formula & space group & system & functional & remark & result & expt. \\
\hline
rhombohedral ordered Sc$_{0.8}$In$_{0.2}$N & R$\bar{3}$m & biaxial ε$_∥$ = -1.5%, (0001) plane & PBEsol & - & calculated smallest direct gap 1.207 eV & - \\
tetragonal CoNiCu$_2$ & P4mm & biaxial ε$_∥$ = -2.4%, (001) plane & LDA & - & net magnetization 0.45 Bohr magnetons per atom & - \\
tetragonal CdSiAs$_2$ (cadmium silicon diarsenide) & I$\bar{4}$2d & in the unit cell of ZnSiAs$_2$ & r2SCAN & - & calculated smallest direct gap 1.571 eV & unstrained CdSiAs2 (I-42d): band gap 1.6 eV \\
cubic Zr$_4$C$_3$N & Pm$\bar{3}$m & in the unit cell of Ti$_4$C$_3$N & MACE-MPA-0 (machine-learned potential) & - & bulk elastic modulus 585 GPa & - \\
monoclinic InCuO & P2/c & +4.5% axial strain in the [100] direction & PBEsol & doubtful & applied uniaxial stress (σ > 0 for tension) 0.916 GPa & - \\
trigonal ordered WS$_{1.5}$Se$_{0.5}$ & P$\bar{3}$m1 & biaxial ε$_∥$ = +2.4%, (0001) plane & PBE+D3(BJ) & without LO-TO splitting & highest phonon wavenumber at q = 0 (without LO–TO splitting) 420 cm^-1 & - \\
tetragonal Sr$_2$TiHfO$_6$ & P4/mmm & - & PBE & doubtful & conduction-band effective mass 0.69 m_0 & - \\
L12 ScGa$_3$ & - & - & PBEsol & - & isotropic Poisson ratio (VRH) 0.275; polycrystalline longitudinal sound velocity 4.739 km s⁻¹; S-wave velocity of the polycrystalline material 2.640 km s⁻¹; θ$_D$^el 342.9 K & - \\
monoclinic Li$_4$Mg & C2/m & biaxial ε$_∥$ = -1.5%, (001) plane & rev-vdW-DF2 & - & mean atomic volume 20.1 Å3/atom & - \\
cubic PtIn$_4$ & Im$\bar{3}$m & - & r2SCAN & - & E$_{form}$ -0.18 eV/atom & - \\
rhombohedral Zr$_5$Al$_2$C$_3$ & R$\bar{3}$m & -0.8% axial strain in the [0001] direction & PBEsol & - & mean atomic volume 16.1 Å3/atom & - \\
rhombohedral MoRu & R$\bar{3}$m & - & PBEsol & - & mean atomic volume 14.3 Å3/atom & - \\
orthorhombic VW$_2$NbS$_8$ & Pmm2 & biaxial ε$_∥$ = +0.8%, (010) plane & PBE+D3(BJ) & - & net magnetization 0.11 Bohr magnetons per atom & - \\
tetragonal SrZrO3 & I4/mcm & -3% uniaxial strain along [110], other dimensions held & PBE & - & conduction-band effective mass 0.73 m_0 & - \\
LiBe2SiGe & P4/nmm & -1.5% biaxial strain in the (001) plane, other dimensions held & PBE & - & calculated band-gap energy 0.00 eV & - \\
rhombohedral W$_2$Fe$_4$ZnSn & R$\bar{3}$m & without spin polarization & vdW-DF2 & doubtful & density of states within about 0.4 eV of the Fermi energy 0.959 states/eV per atom & - \\
NaFeSn2O6 & C2/c & +1.6% biaxial strain in the (001) plane & r2SCAN & not the ground state & a 11.70 angstrom; unit-cell parameter b 9.128 angstrom; lattice parameter c 5.698 angstrom; D$_{calc}$ 4.879 g/cc; mean nearest-neighbour distance 2.028 angstrom; shortest Fe nearest-neighbour distance 2.019 angstrom & - \\
monoclinic MgSiO$_3$ (magnesium metasilicate) & Cm & - & MACE-MPA-0 (machine-learned potential) & - & mean atomic volume 10.9 Å3/atom & MgSiO3 (Pbca): volume 10.41 Å³/atom (diffraction) \\
AlSn & P3m1 & - & PBEsol & - & calculated band-gap energy 0.00 eV & - \\
2H-carborundum & - & initialized in the wurtzite phase & r2SCAN & doubtful: it includes the strain energy of another functional's geometry & E$_{form}$ -0.36 eV/atom & SiC (β, cubic, F-43m): formation enthalpy -65.3 kJ/mol (298 K) \\
tetragonal InGa$_2$Al$_5$N$_8$ & P$\bar{4}$2m & biaxial ε$_∥$ = -1.5%, (001) plane & LDA & - & harmonic mean of the directional hole effective masses 0.561 m_0 & - \\
monoclinic BaPbZr$_2$O$_6$ & Cm & -2.25% (100) biaxial strain, out-of-plane dimension fixed & HSE06@PBE & - & calculated band-gap energy 5.18 eV & - \\
ZnIn2SnO6 & P-6m2 & - & PBEsol & - & mean atomic volume 12.7 Å3/atom & - \\
orthorhombic TaNbO$_5$ & Pmm2 & biaxial ε$_∥$ = +2%, (001) plane & PBE & - & a 3.926 angstrom; unit-cell parameter b 7.540 angstrom; lattice parameter c 6.165 angstrom; D$_{calc}$ 6.439 g/cc; mean nearest-neighbour distance 1.948 angstrom; shortest O nearest-neighbour distance 1.888 angstrom & - \\